HSE06@PBE run on rhombohedral Ge3Si3N8 [R3], [0001], [11-20] shear strain component = +1.5% finished: calculated band gap = 4.57 eV
vdW-DF run on η-AuSn4 [Ccce] finished: energy of formation = 0.03 eV/atom; vs measured: AuSn4 (phase not stated): formation enthalpy = -9.25 kcal/mol, or -0.0802 eV/atom (298.15 K)
DFT-PBE run on eta2-AlCu [C2/m], (100) biaxial strain, ε = +1.2% finished: density of states within about 0.2 eV of the Fermi level = 0.220 states/eV per atom, energy relative to the unstrained cell = 2.827 meV/atom, mean in-plane stress, positive in tension = 2.455 GPa
DFT-r2SCAN run on orthorhombic RbBaNiO3 [Cmce] finished: largest spin moment on one atom = 1.770 μB
DFT-PBE run on trigonal CsRbHfF6 [P3m1], ε_[11-20] = +1%, uniaxial finished: volume = 20.0 Å³/atom
WC run on Sb [I41/amd] finished: volume = 28.1 Å³/atom; vs measured: Sb (R-3m): volume = 29.96 Å³/atom (4 K, diffraction)
PET-OMAD-S (machine-learned potential) run on cubic PdSi [F-43m] finished: volume = 19.5 Å³/atom; vs measured: PdSi (Pnma): volume = 14.51 Å³/atom (diffraction)
DFT (LDA) run on TaNbMo2Ni12 [Pmm2], -2.25% biaxial strain in the (001) plane finished: longest distance from Ta to its first shell of neighbours = 2.589 Å, strain normal to the (001) plane = 2.089 %
DFT-PBEsol run on rhombohedral InSbNi2O6 [R3], (0001) biaxial strain, ε = -1% finished: volume = 10.8 Å³/atom
PET-MAD-S 1.6 (machine-learned potential) run on HfTa3O8 [Pmmm] finished: volume = 11.9 Å³/atom
DFT-r2SCAN run on orthorhombic CuSe [Cmcm], ε_[001] = +2.25%, uniaxial finished: lattice constant a = 3.924 Å, lattice constant b = 6.978 Å, lattice constant c = 17.53 Å, density = 5.917 g/cm³, mean distance to the nearest neighbour = 2.359 Å, shortest distance from Cu to its first shell of neighbours = 2.279 Å; vs measured: unstrained CuSe (klockmannite (α), P63/mmc): density = 5.99 g/cm³
DFT-r2SCAN run on rhombohedral InF3 [R-3c] finished: mean electron mass = 0.50 m_e
DFT-PBEsol run on orthorhombic InGaAlAs3 [Imm2] finished: hole mass (harmonic mean over directions) = 0.087 m_e
PET-OMat-S (machine-learned potential) run on In2AlB3N6 [P-6] (remark: doubtful: it includes the strain energy of another functional's geometry) finished: energy of formation = -0.43 eV/atom
DFT-PBE run on WC-type NbN [P-6m2], +1.5% biaxial strain in the (11-20) plane, other dimensions held finished: mean distance to the nearest neighbour = 2.254 Å, shortest distance from N to its first shell of neighbours = 2.254 Å, longest distance from N to its first shell of neighbours = 2.267 Å
DFT-PBEsol run on rocksalt YSe [Fm-3m], (001) biaxial strain, ε = +1.2% finished: lowest optical phonon at the zone centre (negative if imaginary) = 197.8 cm⁻¹